DFT results

When KSbS₂ in C2/c, no. 15 is calculated with r²SCAN+rVV10, the volume is 28.6 Å³ per atom.
We ran r²SCAN+rVV10 on KNdTe₄ in P4/nbm, no. 125 and found that its volume is 34.7 Å³ per atom. When it is measured, the volume is 34.78 Å³/atom (diffraction).
When Ag₂HgGeTe₃Se in Cm, no. 8 is calculated with r²SCAN+rVV10, the volume is 29.9 Å³ per atom.
When Li₂C₆H₄O₈S₂·2H₂O in P1̄, no. 2 is calculated with r²SCAN+rVV10, the volume is 9.6 Å³ per atom. In experiments on it, the volume is 10.08 Å³/atom (295 K, diffraction).
When Zn₃BeO₄ in I4̄2m, no. 121 is calculated with r²SCAN, the volume is 10.3 Å³ per atom.
We ran r²SCAN on SrCaTi2O6 in Pmc21 and found that its volume is 11.6 Å³ per atom.
We ran r²SCAN on LiInRh₄O₈ in F4̄3m, no. 216 and found that its volume is 11.6 Å³ per atom.
We ran r²SCAN on sodium trititanate (Na₂Ti₃O₇) in P2₁/m, no. 11 and found that its volume is 12.1 Å³ per atom. Experiment gives it a volume of 12.16 Å³/atom (diffraction).
We ran r²SCAN on aluminum arsenate (AlAsO₄) in I4̄, no. 82 and found that its volume is 16.3 Å³ per atom. Measurements on AlAsO4 (P3121) find a volume of 13.66 Å³/atom (diffraction).
We ran r²SCAN+rVV10 on TlBiTe2 in R-3m and found that its volume is 34.7 Å³ per atom.
When perovskite BiRhO₃ is calculated with r²SCAN, the volume is 12.2 Å³ per atom.
When CsNaTe in P4/nmm is calculated with r²SCAN+rVV10, the volume is 39.5 Å³ per atom.
We ran r²SCAN on Ti3O2 in R-3c and found that its volume is 11.1 Å³ per atom.
When HfSeS in P3m1, no. 156 is calculated with r²SCAN+rVV10, the volume is 23.8 Å³ per atom.
We ran r²SCAN on zinc disulfate (ZnS₂O₇) in P1̄, no. 2 and found that its volume is 13.2 Å³ per atom.
We ran r²SCAN+rVV10 on ordered MgTe₀.₈S₀.₂ in I4̄m2, no. 119 and found that its volume is 30.9 Å³ per atom.
When SrCu2As2 in I4/mmm is calculated with r²SCAN, the volume is 19.0 Å³ per atom.
When CoTi2Se4 in C2/m is calculated with r²SCAN, the volume is 19.0 Å³ per atom.
We ran r²SCAN+rVV10 on AsTeSe in C2/m, no. 12 and found that its volume is 28.2 Å³ per atom.
We ran r²SCAN on Sm₂Ta₂O₇Cl₂ in C2/m, no. 12 and found that its volume is 14.4 Å³ per atom.
When Sc₇P₃ in P6₃mc, no. 186 is calculated with r²SCAN, the volume is 19.8 Å³ per atom.
When hexagonal zinc indium sulfide in P3̄m1, no. 164 is calculated with r²SCAN+rVV10, the volume is 23.1 Å³ per atom. As measured, it has a volume of 22.63 Å³/atom (diffraction).
When HoMoO₄F in P2₁/c, no. 14 is calculated with r²SCAN, the volume is 13.7 Å³ per atom.
When Cs₂Ni₃Se₄ in Fmmm, no. 69 is calculated with r²SCAN+rVV10, the volume is 26.0 Å³ per atom.